Crystal	Space group	System	Method	Theoretical Eg [eV]	measured
monoclinic In2F3(010) surface	C2/m	6.5 Å thick	HSE06	1.9	-
Heusler TaNi2Ga(110) surface	-	4.2 Å thick	r2SCAN+rVV10	0.0	-
tetragonal ordered MgSe0.8Te0.2	I-4m2	-	HSE12s	2.8	-
CaAlSi	I41md	(100) surface, 6.3 Å film	LDA	0.0	bulk CaAlSi (P-6m2): band gap 0 eV (a metal, no gap)